Computed values

In experiments on Si3N4 (P63/m), the electronic permittivity is 4. In experiments on Si3N4 (phase not stated), the refractive index is 2.03 (at 589 nm). willemite-II Si3N4 (space group I-43d) was studied in GGA-PBEsol, where its average high-frequency dielectric constant equals 4.762, its static refractive index n(0) averaged over directions equals 2.182 and its linear birefringence (e-ray index minus o-ray index) equals 0.000. Na2PdC2 (space group P-3m1) was studied in GGA-PBEsol (remark: doubtful), where its average high-frequency dielectric constant equals 7.910 and its static refractive index n(0) averaged over directions equals 2.812. When AgI (F-43m) is measured, the electronic permittivity is 4.9 (zincblende). gamma-silver iodide was studied in PBE+D3(BJ), where its average high-frequency dielectric constant equals 5.127. Measurements on unstrained ZnSe (phase not stated) find an electronic permittivity of 5.9 (optical dielectric constant). Measurements on unstrained ZnSe (zincblende, F-43m) find a refractive index of 2.66 (wavelength within 546-633 nm). Within GGA-PBE, wurtzite zinc selenide (space group P6_3mc) (+2% biaxial strain in the (0001) plane, other dimensions held) (remark: doubtful) is found to have an average high-frequency dielectric constant of 7.380 and a static refractive index n(0) averaged over directions of 2.716. When CsBr (Pm-3m) is measured, the electronic permittivity is 2.83 (low temperature) and the refractive index is 1.6984 (cubic, at 589 nm, 298 K). Within GGA-PBEsol, CsCl-type CsBr (space group Pm-3m) is found to have an average high-frequency dielectric constant of 3.196, a static refractive index n(0) averaged over directions of 1.788 and a linear birefringence (e-ray index minus o-ray index) of 0.000. orthorhombic CSi2O6 (space group C222) was studied in AM05, where its average high-frequency dielectric constant equals 2.585. Within revPBE, rock-salt calcium telluride is found to have an average high-frequency dielectric constant of 6.389, a static refractive index n(0) averaged over directions of 2.528 and a linear birefringence (e-ray index minus o-ray index) of 0.000. When SnO2 (P42/mnm) is measured, the electronic permittivity is 4 (rutile, directional average) and the refractive index is 2 (at 589 nm). Within LDA, rutile tin dioxide (space group P4_2/mnm) (remark: doubtful) is found to have an average high-frequency dielectric constant of 4.468 and a static refractive index n(0) averaged over directions of 2.114.